First-principles data

ordered Hf0.5Zr0.5NbO4 (space group Amm2)
functional: r2SCAN meta-GGA
lattice constant a: 3.566 Å
lattice constant b: 7.128 Å
lattice constant c: 10.23 Å
density: 7.455 g/cm³
mean distance to the nearest neighbour: 2.046 Å
shortest distance from Hf to its first shell of neighbours: 2.046 Å

Pb2InNbO6 (space group Amm2)
functional: GGA-PBEsol
lattice constant a: 8.089 Å
lattice constant b: 5.899 Å
lattice constant c: 6.005 Å
density: 8.324 g/cm³
mean distance to the nearest neighbour: 2.034 Å

LaMnP (space group P63/mmc)
functional: GGA-PBE
lattice constant a: 4.143 Å
lattice constant c: 25.11 Å

Sn2WMoS8 (space group Pmm2), -3% biaxial strain in the (100) plane
functional: rVV10
lattice constant a: 3.475 Å
lattice constant b: 11.38 Å
lattice constant c: 6.274 Å
density: 5.179 g/cm³
mean distance to the nearest neighbour: 2.468 Å
shortest distance from Sn to its first shell of neighbours: 2.676 Å

T-La2CuO4 (space group I4/mmm), -1% uniaxial strain along [001]
functional: r2SCAN meta-GGA
lattice constant a: 3.794 Å
lattice constant c: 13.04 Å
density: 7.173 g/cm³
mean distance to the nearest neighbour: 2.131 Å
shortest distance from La to its first shell of neighbours: 2.306 Å
longest distance from La to its first shell of neighbours: 2.306 Å
lab value: unstrained La2CuO4 (Cmce): density = 7.03 g/cm³ (single crystal, annealed in N2); unstrained La2CuO4 (tetragonal, I4/mmm): a = 3.81, c = 13.18 Å

VMo3P4 (space group Pmm2)
functional: GGA-PBE
lattice constant a: 3.214 Å
lattice constant b: 6.371 Å
lattice constant c: 5.572 Å
density: 6.734 g/cm³
mean distance to the nearest neighbour: 2.429 Å

NaBaZrBiO6 (space group F-43m)
functional: GGA-PBEsol
lattice constant a: 8.316 Å
density: 6.427 g/cm³
mean distance to the nearest neighbour: 2.243 Å

YScAlN3 (space group P3m1)
functional: GGA-PBEsol
lattice constant a: 3.180 Å
lattice constant c: 7.704 Å
density: 4.992 g/cm³
mean distance to the nearest neighbour: 2.210 Å
shortest distance from N to its first shell of neighbours: 2.142 Å
longest distance from N to its first shell of neighbours: 2.341 Å

WCu (space group R-3m), -2.25% biaxial strain in the (0001) plane
functional: GGA-PBEsol
lattice constant a: 2.617 Å
lattice constant c: 13.62 Å
density: 15.25 g/cm³
mean distance to the nearest neighbour: 2.617 Å
shortest distance from Cu to its first shell of neighbours: 2.617 Å
longest distance from Cu to its first shell of neighbours: 2.727 Å

h-BaTiO3, uniaxial strain ε = +2% along [1-100]
functional: GGA-PBE
lattice constant a: 5.841 Å
lattice constant c: 14.00 Å
density: 5.689 g/cm³
mean distance to the nearest neighbour: 2.155 Å
shortest distance from Ti to its first shell of neighbours: 1.970 Å
longest distance from Ti to its first shell of neighbours: 2.033 Å
lab value: unstrained BaTiO3 (hexagonal, P63/mmc): a = 5.735, c = 14.05 Å, density = 5.8 g/cm³

CuPt-ordered In2AsSb (space group R3m), +1.6% biaxial strain in the (11-20) plane
functional: GGA-PBEsol
lattice constant a: 4.502 Å
lattice constant c: 22.23 Å
density: 5.519 g/cm³
mean distance to the nearest neighbour: 2.704 Å
shortest distance from As to its first shell of neighbours: 2.661 Å
longest distance from As to its first shell of neighbours: 2.728 Å

ordered In0.75Ga0.25Se0.5S0.5 (space group P3m1)
functional: PBE+D3(BJ)
lattice constant a: 3.877 Å
lattice constant c: 16.17 Å
density: 5.017 g/cm³
mean distance to the nearest neighbour: 2.554 Å
shortest distance from S to its first shell of neighbours: 2.437 Å
longest distance from S to its first shell of neighbours: 2.534 Å

ScAuGa (space group P63mc), -1.6% biaxial strain in the (0001) plane
functional: GGA-PBE
lattice constant a: 4.379 Å
lattice constant c: 6.646 Å
density: 9.378 g/cm³
mean distance to the nearest neighbour: 2.677 Å
shortest distance from Ga to its first shell of neighbours: 2.551 Å
longest distance from Ga to its first shell of neighbours: 2.551 Å

B-Ta2O5 (space group C2/c), biaxially strained by +1.2% in the (001) plane
functional: r2SCAN meta-GGA
lattice constant a: 13.00 Å
lattice constant b: 4.931 Å
lattice constant c: 5.492 Å
density: 8.588 g/cm³
mean distance to the nearest neighbour: 1.903 Å
shortest distance from Ta to its first shell of neighbours: 1.847 Å
lab value: Ta2O5 (C2/c): a = 12.785, b = 4.854, c = 5.528 Å (X-ray powder diffraction, on the paper's own axes); unstrained Ta2O5 (phase not stated): density = 8.2 g/cm³ (given as specific gravity)

ordered Hf0.25Zr0.5Ti0.25O2 (space group Amm2)
functional: GGA-PBE
lattice constant a: 3.569 Å
lattice constant b: 7.112 Å
lattice constant c: 10.55 Å
density: 6.654 g/cm³
mean distance to the nearest neighbour: 2.008 Å
shortest distance from Zr to its first shell of neighbours: 2.015 Å

ordered Sc0.6In0.2Al0.2N (space group R3m)
functional: DFT-LDA
lattice constant a: 3.120 Å
lattice constant c: 37.72 Å
density: 5.432 g/cm³
mean distance to the nearest neighbour: 2.178 Å
shortest distance from N to its first shell of neighbours: 2.117 Å
longest distance from N to its first shell of neighbours: 2.265 Å